First-principles data

crystal & symmetry & case & measured & functional & remark & result \\
\hline
LiAg2 & Fd-3m & - & - & MACE-MPA-0 (machine-learned potential) & - & E_form -0.09 eV per atom \\
ordered Hf₀.₂₅Zr₀.₇₅N & #65 & - & - & DFT (r2SCAN) & - & density of states within about 0.2 eV of the Fermi energy 0.332 states/eV per atom \\
cubic perovskite magnesium titanate & - & - & MgTiO3 (R-3): volume = 10.26 Å³/atom (diffraction) & MACE-MPA-0+D3(BJ) (machine-learned potential) & - & mean atomic volume 11.2 A^3/atom \\
HfSSe & #156 & biaxially strained by +0.5% in the (0001) plane & - & DFT (LDA) & - & mean atomic volume 22.2 A^3/atom \\
Ag₃AsSe₃ & #161 & under 1.5 GPa & Ag3AsSe3 (R3c) at ambient pressure: a = 11.299, c = 8.759 Å (diffraction) & DFT (r2SCAN) & - & a 11.30 Å; lattice parameter c 8.664 Å; ρ_calc 6.612 g/cm^3; avg. NN distance r_NN 2.480 Å; minimum first-shell coordination distance d_min of Ag 2.549 Å; longest center-to-vertex distance in the Ag coordination polyhedron 2.826 Å \\
ZnSnO2 & P4mm & - & - & PBE+D3(BJ) & - & ε(0) 13.0 \\
ordered Sc₀.₅Al₀.₅N & #166 & - & - & rev-vdW-DF2 & - & mean atomic volume 9.9 A^3/atom \\
zincblende mercury selenide & #216 & biaxially strained by +4.5% in the (001) plane & - & Stillinger-Weber (force field) & - & energy relative to the unstrained structure 20.38 meV per atom; ⟨σ_∥⟩ (tension positive) 2.494 GPa \\
TaNbVN₃ & #156 & uniaxially strained by +1.5% along [0001] & - & DFT (LDA) & - & a 2.843 Å; lattice parameter c 8.405 Å; ρ_calc 10.35 g/cm^3; avg. NN distance r_NN 2.141 Å; minimum first-shell coordination distance d_min of V 2.090 Å; longest center-to-vertex distance in the V coordination polyhedron 2.097 Å \\
ordered Ta₀.₅Nb₀.₅Co₂ & #166 & biaxially strained by +1.5% in the (0001) plane & - & AM05 & - & density of states within about 0.4 eV of the Fermi energy 1.501 states/eV per atom; near-E_F spin polarization -6.15 %; maximum local spin moment 0.281 Bohr magnetons \\
D019 trititanium aluminide & - & uniaxially strained by +1% along [0001] & - & EAM (force field) & - & energy relative to the unstrained structure 0.974 meV per atom; axial stress under uniaxial loading (tensile positive) 1.800 GPa \\
Fe₇W & #229 & - & - & DFT (LDA) & - & mean atomic volume 11.1 A^3/atom \\
BaPb₃Al₂Nb₂O₁₂ & #107 & - & - & DFT (r2SCAN) & doubtful & effective mass of electrons 0.45 m0 \\
AlBN₂ & #160 & under 2.5 GPa & - & DFT (PBEsol) & - & a 2.837 Å; lattice parameter c 13.98 Å; ρ_calc 3.366 g/cm^3; avg. NN distance r_NN 1.638 Å; minimum first-shell coordination distance d_min of N 1.516 Å; longest center-to-vertex distance in the N coordination polyhedron 1.875 Å \\
rock-salt SrO & Fm-3m & - & shear modulus = 58.72 GPa (rock salt, single crystal, 300 K, Hill average from single-crystal constants, ultrasonic pulse), Young's modulus = 143 GPa (cubic, polycrystal, 293 K), C11 = 173 GPa (NaCl type, single crystal, 298 K, adiabatic), C12 = 47 GPa, C44 = 55.6 GPa (298 K), Poisson's ratio = 0.21 & rigid-ion Morse (force field) & - & Hill shear modulus 41.56 GPa; Young's modulus (Voigt–Reuss–Hill average) 105.5 GPa; C11 171.5 GPa; C12 28.42 GPa; C44 28.41 GPa; Poisson's ratio (Voigt–Reuss–Hill average) 0.269 \\
MnCo₇ & #123 & +2.4% (001) biaxial strain, out-of-plane dimension fixed & - & MEAM (force field) & - & energy relative to the unstrained structure 15.85 meV per atom; ⟨σ_∥⟩ (tension positive) 9.004 GPa \\